DFT results

tetragonal Sr2FeVO6 (strontium iron vanadium oxide) (space group P4/mmm, #123) by r2SCAN+U -> maximum integrated spin magnetization within an atomic sphere 3.80 μB
triclinic MgCo2(PO4)2F2 (space group P-1, #2) by r2SCAN+U -> maximum integrated spin magnetization within an atomic sphere 3.05 μB
tetragonal NbNi14Ge (niobium nickel germanide) (space group P4/mmm, #123) by DFT (r2SCAN) -> maximum integrated spin magnetization within an atomic sphere 0.96 μB
rhombohedral RbOsBr6 (rubidium osmium bromide) (space group R-3m, #166) by r2SCAN+rVV10 -> maximum integrated spin magnetization within an atomic sphere 1.66 μB
orthorhombic Ni2SiO4 (space group Pnma, #62) by r2SCAN+U -> maximum integrated spin magnetization within an atomic sphere 1.72 μB, energy of the most stable non-altermagnetic spin configuration with respect to the most stable altermagnetic one -0.9 meV per magnetic atom; vs observed: ordered moment 2.08 μB (for Ni, the larger of two sites' moments, at 2 K, by neutron diffraction, on a powder)
monoclinic intermetallic CoGa (space group C2/m, #12) by DFT (r2SCAN) -> maximum integrated spin magnetization within an atomic sphere 1.33 μB
TiCoSn (space group Pnma) by DFT (r2SCAN) -> maximum integrated spin magnetization within an atomic sphere 1.37 μB, mean spin splitting ⟨ΔEs⟩ of the filled bands (topmost 1 eV) 0.049 eV, average spin splitting in the lowest 1 eV of unoccupied states 0.058 eV, highest degree of spin polarisation of an electric current 11 %, energy of the most stable non-altermagnetic spin configuration with respect to the most stable altermagnetic one 13 meV per magnetic atom
tetragonal intermetallic La4Fe3Al16 (space group P4/mmm, #123) by DFT (r2SCAN) -> maximum integrated spin magnetization within an atomic sphere 2.22 μB
trigonal intermetallic Ta3Fe7NiPt (space group P3m1, #156) by DFT (r2SCAN) -> maximum integrated spin magnetization within an atomic sphere 2.55 μB
monoclinic CaCuCrTe3 (calcium copper chromium telluride) (space group P2_1/m, #11) by r2SCAN+rVV10 -> maximum integrated spin magnetization within an atomic sphere 3.18 μB
tetragonal Sr2FeO3I (space group P4/nmm, #129) by r2SCAN+U+rVV10 -> maximum integrated spin magnetization within an atomic sphere 3.76 μB
hexagonal ZrFe6Ge6 (zirconium iron germanide) (space group P6/mmm, #191) by DFT (r2SCAN) -> maximum integrated spin magnetization within an atomic sphere 2.54 μB, energy of the most stable non-altermagnetic spin configuration with respect to the most stable altermagnetic one -300 meV per magnetic atom; vs observed: ordered moment 1.96 μB (for Fe, 2 K, powder neutron diffraction)